At the DFT (PBEsol) level, Al1 In3 N6 Sc2 (Pmm2) (under 4 GPa) shows an electron effective mass of 0.15 m₀.

According to revTPSS, Co2 Fe1 Ni1 (P4/mmm) (+1% biaxial strain parallel to (100)) has a calculated E_gap of 0.00 eV.

As measured, SrTiO3 (Pm-3m) has an electron mass of 1.8 mₑ (roughly, a density-of-states mass, at light doping, below 9 K, from the electronic specific heat, on Nb-doped single crystals). According to DFT (PBE), cubic SrTiO3 (Pm-3m) has an electron effective mass of 0.58 m₀.

At the rev-vdW-DF2 level, B2 N1 P1 (P-6m2) shows an a-axis lattice constant of 2.922 angstrom, a cell parameter along the c axis of 6.668 angstrom, a volumetric mass density of 2.243 g/cm3 and an average nearest-neighbor distance of 1.687 angstrom.

According to DFT (PBEsol), Ba1 Mn2 O6 Sr1 (P-6m2) (FM state) has a maximum local spin moment of 2.684 μ_B.

At the DFT (PBE) level, Fe2Pt3Ni3 (P4mm) (-1% uniaxial strain along [001]) shows a D(E) averaged from about 0.2 eV below to about 0.2 eV above E_F of 0.903 states/eV per atom, a spin polarization near the Fermi level of -57.66 % and a maximum local spin moment of 3.030 μ_B.

In the lab, InTe (Fm-3m) shows a volume of 29.22 Å³/atom (diffraction). At the DFT-LDA level, indium(II) telluride (InTe) (P63/mmc) shows a volume per atom of 34.2 A^3/atom.

At the DFT-LDA level, hexagonal rhenium diboride (under 8 GPa) shows a D(E) averaged from about 0.2 eV below to about 0.2 eV above E_F of 0.206 states/eV per atom.

At the PBE+U level, In2 Mn2 O7 (Fd-3m) shows a formation energy of -1.91 eV/atom.

According to LAK, C1 O1 Ta2 (P-6m2) (under 15 GPa) has a D(E) averaged from about 0.2 eV below to about 0.2 eV above E_F of 0.030 states/eV per atom.

According to r²SCAN+rVV10, a 2D form of moly disulfide (MoS2) has a calculated E_gap of 0.00 eV.

Measurements on CdO (Fm-3m) find a volume of 12.94 Å³/atom (diffraction). At the PET-OMat-S+D3(BJ) (machine-learned potential) level, zinc-blende cadmium monoxide shows a volume per atom of 16.7 A^3/atom.

At the DFT (PBE) level, paraelectric lithium metaniobate (+3% biaxial strain parallel to (0001)) shows an elastic strain energy of 14.28 meV per atom and an average in-plane stress (tensile positive) of 6.945 GPa.

According to DFT (PBEsol), Hf1 N3 Zr2 (P2/m) (+1.5% biaxial strain parallel to (001)) has a D(E) averaged from about 0.4 eV below to about 0.4 eV above E_F of 0.330 states/eV per atom.

According to PBE+U, Pb2MnO3F (P4/nmm) has a formation energy of -1.86 eV/atom.

In the lab, GaTe0.5Se0.5 (alloy, monoclinic, C2/m) shows a band gap of 1.8 eV (nanostructure, photoluminescence). According to HSE06@PBE, Ga2TeSe (P-3m1) (P-3m1 order with 10% unlike pairs) has a calculated E_gap of 0.98 eV.